orthorhombic Ni3Pt2Fe2 (#65) (+0.5% uniaxial strain along [100]) was studied in r2SCAN, where its magnetization M equals 1.23 μB/atom. Within revTPSS, Zr2Cu3AgGe4 (C222) (remark: doubtful: it includes the strain energy of another functional's geometry) is found to have a formation enthalpy of -0.32 eV atom⁻¹. cubic YLiCs2I6 (#225) (+2% uniaxial strain along [110]) was studied in HSE06, where its effective mass of electrons equals 0.94 mₑ. Within r2SCAN, monoclinic Ga2Li2SiS6 (#9) is found to have an average volume per atom of 20.8 A^3/atom. Within PBEsol, monoclinic NiPdFeMn (#10) (remark: not the ground state) is found to have an average volume per atom of 12.5 A^3/atom. Hg2Zn3S4Se (I-4m2) was studied in PET-MAD-S 1.6 (machine-learned potential), where its modulus of rigidity (Hill average) equals 22.25 GPa, its VRH-averaged elastic modulus E equals 59.79 GPa, its single-crystal elastic constant C11 equals 99.82 GPa, its single-crystal elastic constant C12 equals 33.82 GPa, its single-crystal elastic constant C13 equals 55.20 GPa and its single-crystal elastic constant C33 equals 85.30 GPa. cubic AlAu2Li (#225) was studied in r2SCAN, where its average volume per atom equals 15.2 A^3/atom. Within PBEsol, Cd4Sn2STe5 (P3m1) is found to have an electronic density of states near the Fermi level (within about 0.4 eV) of 0.193 states/eV per atom, a modulus of rigidity (Hill average) of 22.28 GPa, a VRH-averaged elastic modulus E of 59.04 GPa, a single-crystal elastic constant C11 of 85.81 GPa, a single-crystal elastic constant C12 of 43.07 GPa and a single-crystal elastic constant C13 of 42.41 GPa. Within r2SCAN+rVV10, WTe2 (P-6m2) (-0.5% biaxial strain in the (0001) plane) is found to have a computed minimum direct energy gap of 1.142 eV. monoclinic V2SnTe4 (#12) was studied in PBEsol, where its formation enthalpy equals -0.30 eV atom⁻¹. tetragonal CClN (#107) (at 4 GPa) was studied in PET-OMat-S+D3(BJ) (machine-learned potential), where its average volume per atom equals 17.6 A^3/atom. Experimentally, CClN (Pmmn) at ambient pressure has a volume of 21.63 Å³/atom (diffraction). Within MEAM (force field), tetragonal Co3Fe4 (#139) (at 12 GPa) is found to have an average volume per atom of 11.1 A^3/atom. trigonal Fe2Ba3GeO9 (#164) was studied in r2SCAN, where its formation enthalpy equals -2.23 eV atom⁻¹. Within WC, CuPt2NiAl4 (Cmmm) is found to have a computed band gap E_g of 0.00 eV. trigonal Sc2LiNaS4 (#156) was studied in r2SCAN, where its average volume per atom equals 19.2 A^3/atom. Within r2SCAN, orthorhombic Ir2SrB2 (#70) (+4.5% biaxial strain in the (001) plane) is found to have an electronic density of states near the Fermi level (within about 0.2 eV) of 0.228 states/eV per atom, an energy relative to the unstrained structure of 46.04 meV atom⁻¹ and an avg. in-plane stress (+ = tension) of 10.13 GPa.